At the DFT-PBEsol level, CaAg2SiSTe3 (Cm, No. 8) (remark: without LO-TO splitting) shows a highest phonon wavenumber at q = 0 (without LO–TO splitting) of 477 1/cm.
According to LAK, Rb5NaSOTe (P4mm, No. 99) has an excess enthalpy over a mechanical mixture of P4/mmm Rb5NaO2Te and P4/mmm Rb5NaS2Te of 5.194 meV atom⁻¹.
According to r²SCAN+rVV10, SrCa2N2 (P-3m1, No. 164) has an atomic volume of 18.4 A^3/atom.
According to MACE-MPA-0 (machine-learned potential), Hf2MoAu (Fm-3m, No. 225) (remark: without LO-TO splitting) has a highest phonon wavenumber at q = 0 (without LO–TO splitting) of 159 1/cm.
At the DFT (r2SCAN) level, LiMgP (P6_3mc, No. 186) shows a mean κ_lat (T = 300 K) of 7.284 W/m·K, a lattice thermal conductivity perpendicular to the c axis at 300 K of 7.593 W/m·K, a lattice thermal conductivity κ_L along c at 300 K of 6.664 W/m·K and an orientation-averaged phonon thermal conductivity at 300 K for isotopically pure material of 7.392 W/m·K.
At the DFT (r2SCAN) level, TaW2S4 (C2/m) shows a density of electronic states g(E) within roughly 0.2 eV on either side of the Fermi level of 0.340 states/eV per atom.
At the DFT (r2SCAN) level, GaAlAs2 (P3m1, No. 156) shows an atomic volume of 22.8 A^3/atom.
At the DFT (r2SCAN) level, BeCd2Zn2Te5 (Imm2, No. 44) shows a lowest zone-center optical phonon frequency (negative if imaginary) of 32.00 1/cm, an ε_∞ (isotropic average) of 7.572 and a static refractive index n(0) averaged over directions of 2.752.
According to DFT (LDA), In4As3P (Cm) has a calculated energy gap of 0.00 eV.
According to GAM, In2SeS (R3m, No. 160) (remark: doubtful) has an ε_∞ (isotropic average) of 6.897 and a static refractive index n(0) averaged over directions of 2.626.
At the SevenNet-0+D3(BJ) (machine-learned potential) level, CsMg4P2As (P4/mmm, No. 123) (remark: without LO-TO splitting) shows a highest phonon wavenumber at q = 0 (without LO–TO splitting) of 323 1/cm.
According to HSE12s, RbK2NaBr4 (P2/m, No. 10) has a calculated energy gap of 5.38 eV.
At the DFT-PBEsol level, LaPbSbO6 (P312, No. 149) shows a Voigt–Reuss–Hill shear modulus of 48.26 GPa, an E_Hill of 128.3 GPa, an elastic stiffness constant C11 of 220.9 GPa, an elastic stiffness constant C12 of 122.2 GPa and an elastic stiffness constant C13 of 88.61 GPa.
At the HSE06+D3 level, S (sulphur) (Cmme, No. 67) (pressure: 1.5 GPa) shows a longest center-to-vertex distance in the S coordination polyhedron of 1.858 Å and a ΔV/V of -12.96 %.
According to hybrid DFT (HSE06), Al2O3 (aluminum oxide) (R-3, No. 148) has a calculated energy gap of 7.90 eV. Experiment gives Al2O3 (phase not stated) a band gap of 8.7 eV (approximate value).
At the SOGGA11 level, Cs3F2Br (P-3m1) (-4.5% biaxial strain in the (10-10) plane) shows an ε_∞ (isotropic average) of 2.373 and a static refractive index n(0) averaged over directions of 1.540.
At the r²SCAN+D3(BJ) level, Na2SiTeO6 (R3) shows a formation enthalpy of -2.02 eV atom⁻¹.
According to DFT-PBEsol, InMnVF6 (P312, No. 149) has a magnetic moment of 0.78 Bohr magnetons per atom.
At the hybrid DFT (HSE06) level, Nb2Ni2SiGe (Imma, No. 74) shows an aggregate shear-wave velocity V_S of 3.285 km/s and a Debye temperature Θ_D from the average sound velocity of 457.1 K.
At the MACE-MPA-0 (machine-learned potential) level, ZrFe4Pd (F-43m) shows a Voigt–Reuss–Hill shear modulus of 83.92 GPa, an E_Hill of 219.6 GPa, an elastic stiffness constant C11 of 290.0 GPa, an elastic stiffness constant C12 of 142.0 GPa, an elastic stiffness constant C44 of 91.25 GPa and a ν (Hill average) of 0.309.
According to DFT-PBEsol, ScNiF6 (R-3) (at 1.5 GPa) (remark: doubtful) has an atomic volume of 11.9 A^3/atom.
At the WC level, BaFe2Si2N (I4/mmm, No. 139) shows a formation enthalpy of -0.54 eV atom⁻¹.
At the r²SCAN+D3(BJ) level, TiTa2Nb3N6 (P3m1) shows a density of electronic states g(E) within roughly 0.4 eV on either side of the Fermi level of 0.277 states/eV per atom.
According to DFT-PBEsol, Cs4H4TeSSe2 (Cm) (remark: doubtful) has a harmonic average of the effective mass of holes over crystal directions of 0.913 mₑ.
At the DFT-PBEsol level, Hg2SiS4 (I-4, No. 82) shows an ε_∞ (isotropic average) of 7.767 and a static refractive index n(0) averaged over directions of 2.787.
According to DFT-PBEsol, ScPS2 (Cm) has a ρ_calc of 2.596 g/cm^3, an avg. NN distance r_NN of 2.304 Å, an a-axis length of 15.68 Å, a b-axis lattice constant of 3.570 Å, a c-axis lattice parameter of 6.464 Å and a ∠(a, c) of the conventional cell of 98.05 degrees.
According to r²SCAN+D3(BJ), Hf2SnS2Se4 (P3m1, No. 156) (-1.5% biaxial strain parallel to (0001)) has an elastic strain energy of 5.479 meV atom⁻¹ and an average of the two in-plane principal stresses (tension taken as positive) of -2.445 GPa.
At the TM level, PtGe (platinum monogermanide) (C2/m, No. 12) (pressure: 2 GPa) shows a calculated energy gap of 0.00 eV. As measured, PtGe (Pnma) at ambient pressure has a band gap of 0 eV (a metal, no gap).
According to DFT (r2SCAN), LaYSc2Au4In4 (C2/m, No. 12) (remark: without LO-TO splitting) has a highest phonon wavenumber at q = 0 (without LO–TO splitting) of 206 1/cm.
At the DFT-PBEsol level, Y2Se3 (yttrium sesquiselenide) (Fddd, No. 70) shows a lowest zone-center optical phonon frequency (negative if imaginary) of 41.56 1/cm.
At the SCAN level, RbKSeS (P3m1, No. 156) (at the lattice parameters of CsKSeS) shows a calculated energy gap of 1.30 eV.
At the EAM (force field) level, Au3Cu5 (Cmmm, No. 65) (+2.4% biaxial strain parallel to (001)) shows a lowest zone-center optical phonon frequency (negative if imaginary) of 73.12 1/cm.